Simulation summary

r2SCAN+U fit to orders, Monte Carlo gives LiNi2FeO4 (I4/mmm) an antiferromagnetic ordering temperature T_N by total-energy mapping of 289 K.

r²SCAN gives the Ca-Ag-Al compound Ca2Ag11Al6 (R-3m) a magnetic moment of 0.0 μB per atom.

r²SCAN predicts that TmScTeS2 (Pmmn) (remark: 4f moments left out) has a magnetic moment of 0.0 μB per atom.

r2SCAN+rVV10 predicts that rock salt magnesium monosulfide (Fm-3m) has a volume per atom of 17 Å³ per atom. In experiments on MgS (Fm-3m), the volume is 17.61 Å³/atom (diffraction).

r²SCAN gives TlCuO3 (thallium copper oxide) (R3c) a max. atomic moment of 0.79 Bohr magnetons, a saturation magnetic polarisation J_s of 0.00 T and a lowest energy among non-FM spin configurations, referenced to FM of -139.5 meV per magnetic atom.

r2SCAN+D4 predicts that (As4S4)(NH3)2 (C2) has a volume per atom of 18 Å³ per atom.

r2SCANh gives TiTaO4 (titanium tantalum oxide) (C2/m) a max. atomic moment of 0.42 Bohr magnetons, a saturation magnetic polarisation J_s of 0.15 T and a lowest energy among non-FM spin configurations, referenced to FM of 6 meV per magnetic atom.

r²SCAN gives ScAuSi (scandium gold silicide) (P-62m) a crystallographic density D_x of 8.61 g/cc, an energy above the lowest-energy combination of other phases of 9 meV/atom, an E_coh per atom of 4.84 eV atom⁻¹ and a N(E_F) of 0.22 per eV per atom.

r²SCAN predicts that SrAlSnH (strontium aluminum tin hydride) (P3m1) has a crystallographic density D_x of 4.34 g/cc, an energy above the lowest-energy combination of other phases of -65 meV/atom and an E_coh per atom of 3.29 eV atom⁻¹.

r2SCAN+rVV10 predicts that Sr2CrVO6 (strontium chromium vanadium oxide) (Fm-3m) has a crystallographic density D_x of 5.57 g/cc and an E_coh per atom of 5.97 eV atom⁻¹.

HSE06 predicts that KInTe2 (potassium indium telluride) (I-42d) has a volume per atom of 42 Å³ per atom. In the lab, KInTe2 (I4/mcm) shows a volume of 33.53 Å³/atom (diffraction).

r²SCAN gives LuPS (Pnma) a formation energy per atom of -1.7 eV atom⁻¹.

r2SCAN+D4 gives GaTeCl (Pnnm) a magnetic moment of 0.0 μB per atom.

r²SCAN gives Fe5Si2P (Cmcm) a crystallographic density D_x of 6.79 g/cc, an E_coh per atom of 4.75 eV atom⁻¹ and a N(E_F) of 0.34 per eV per atom.

r2SCAN+rVV10 gives BaSnCl6 (barium tin chloride) (P6_3/m) a formation energy per atom of -1.8 eV atom⁻¹.

PET-MAD, by classical dynamics gives KCuS (potassium copper sulfide) (Pnma) (element: K, temperature: 800, vacancies: 2) a base-10 logarithm of the potassium tracer diffusivity D* (or its upper bound) at 800 K and 2% vacancies on the K sublattice, by MD using a universal MLIP of -5.85 cm²/s, a log₁₀ K-ion conductivity (or upper bound) at 800 K with 2% K vacancies from MD with a universal interatomic potential of -1.20 S/cm and an activation energy for K diffusion with 2% K vacancies from MD with a universal potential of 0.28 eV.